SnSe2 (I-42d) / HSE06 / cell volume per atom 33.6 Å³ per atom [measured: SnSe2 (P-3m1): volume 25.74 Å³/atom (diffraction)]
LiScHfS3 (P3m1) / r2SCAN / cell volume per atom 17.5 Å³ per atom
potassium perchlorate (I4<sub>1</sub>/a, #88) / PBE0 / cell volume per atom 15.7 Å³ per atom [measured: KClO4 (Pnma): volume 14.80 Å³/atom (120 K, diffraction)]
AgOsO<sub>3</sub> (Pnma, #62) / r2SCAN / cell volume per atom 11.3 Å³ per atom